Compound & Space group & Method & Volume [Å³/atom] & lab value \\
\hline
CaPd6Bi & Fm-3m & r²SCAN & 17.0 & - \\
Ca4RhAu15Pb4 & R3m & r²SCAN & 20.9 & - \\
ThNCl (thorium nitride chloride) & P4/nmm & HSE06 & 19.4 & - \\
CoAl$_{12}$ & I4/mmm & r²SCAN & 15.2 & - \\
Ta$_{2}$SiB$_{2}$ & Pmmn & r2SCAN+rVV10 & 11.4 & - \\
Nb2AlGeSb2 & Amm2 & r²SCAN & 21.2 & - \\
CsAu$_{3}$Sn$_{4}$ & P-3m1 & PBE & 29.5 & - \\
delafossite silver aluminate & R-3m & r²SCAN & 11.0 & AgAlO2 (P63/mmc): volume = 11.09 Å³/atom (diffraction) \\
Zr3W2Ga3B & P63/mcm & r²SCAN & 16.2 & - \\
SrLaBiTe & P4/mmm & r2SCAN+rVV10 & 36.6 & - \\
Li$_{4}$O(OH)$_{2}$ & C2/m & r²SCAN & 8.1 & - \\
Na$_{10}$Li$_{18}$Si$_{7}$O$_{28}$ & P1 & r²SCAN & 10.5 & - \\
BeB$_{2}$S$_{4}$ & I-4 & r²SCAN & 14.1 & - \\
rock-salt scandium antimonide & - & r2SCAN+rVV10 & 25.1 & volume = 25.05 Å³/atom (diffraction) \\
ZrPdAu & P4/mmm & r2SCAN+rVV10 & 17.7 & - \\
YNpO$_{4}$ & R-3m & r²SCAN & 12.7 & - \\